PBE+D2 predicts that ScTiCu<sub>2</sub> intermetallic (P4/mmm) has a volume of 15.9 Å³ per atom.

PBE+U gives wolframite WNiO<sub>4</sub> (AFM, alternating (001) planes) a calculated band gap of 2.67 eV. Measurements on WNiO4 (monoclinic wolframite, P2/c) find a band gap of 3.0 eV (powder, 300 K, optical absorption).

optB88-vdW predicts that the tantalum niobium arsenide TaNbAs<sub>2</sub> (Imm2) (biaxially strained by -0.5% in the (001) plane) has an energy relative to the unstrained cell of 0.821 meV/atom and a mean in-plane stress, positive in tension of -1.513 GPa.

SevenNet-0+D3(BJ) (machine-learned potential) gives Ga<sub>3</sub>InTe<sub>2</sub>Se<sub>2</sub> (P3m1) (biaxially strained by -2.4% in the (0001) plane) a volume of 27.3 Å³ per atom.

LAK gives B2 ZnNi a volume of 12.3 Å³ per atom. Experimentally, ZnNi (Pm-3m) has a volume of 12.30 Å³/atom (diffraction).

DFT (PBE) predicts that ZrSiO<sub>4</sub> (P2) has a calculated band gap of 4.56 eV. Measurements on ZrSiO4 (amorphous) find a band gap of 6.0 eV.

r2SCAN+rVV10 predicts that trigonal Te (P3<sub>2</sub>21) (remark: without LO-TO splitting) has a highest zone-center phonon frequency of 137 cm⁻¹. In experiments on it, the highest zone-centre phonon is 142 cm⁻¹ (crystalline tellurium, Raman scattering).

DFT-LDA gives the potassium lithium oxide K<sub>3</sub>LiO<sub>2</sub> (Pn-3m) (remark: doubtful: it includes the strain energy of another functional's geometry) a formation energy of -1.38 eV per atom.

MACE-MPA-0 (machine-learned potential) predicts that zinc-blende GaAs (F-43m) (biaxially strained by -3% in the (001) plane) has a lowest optical phonon at the zone centre (negative if imaginary) of 252.9 cm⁻¹.

DFT (PBE) gives the cesium copper oxide CsCu<sub>3</sub>O<sub>2</sub> (P-3m1) a lowest optical phonon at the zone centre (negative if imaginary) of 32.42 cm⁻¹, a mean electronic relative permittivity of 4.420 and a long-wavelength refractive index (mean over directions) of 2.102.

r2SCAN+rVV10 predicts that the magnesium aluminum tantalum oxide Mg<sub>2</sub>AlTaO<sub>6</sub> (Fm-3m) has a mean electron effective mass of 0.34 electron masses.

PET-OMAD-S (machine-learned potential) gives the silver arsenide Ag<sub>3</sub>As (P6<sub>3</sub>cm) (biaxially strained by +1.5% in the (0001) plane) a volume of 18.0 Å³ per atom.

hybrid DFT (HSE06) gives a sheet of MoTe2 (+1.2% biaxial strain in its plane) (remark: doubtful: it includes the strain energy of another functional's geometry) an energy relative to the unstrained cell of 9.823 meV/atom.

PBE+D3(BJ) gives Sb<sub>2</sub>Te<sub>3</sub> (Pnma) (remark: without LO-TO splitting) a highest zone-center phonon frequency of 166 cm⁻¹. In the lab, Sb2Te3 (R-3m) shows a highest zone-centre phonon of 166.4 cm⁻¹ (Raman).

DFT (r2SCAN) gives the hafnium niobium titanium nitride HfNbTiN<sub>3</sub> (Imm2) a density of states within about 0.2 eV of the Fermi level of 0.335 states/eV per atom.

DFT (PBEsol) gives the tantalum vanadium sulfide TaVS<sub>5</sub> (P2<sub>1</sub>/m) a hole mass (harmonic mean over directions) of 1.108 m_e.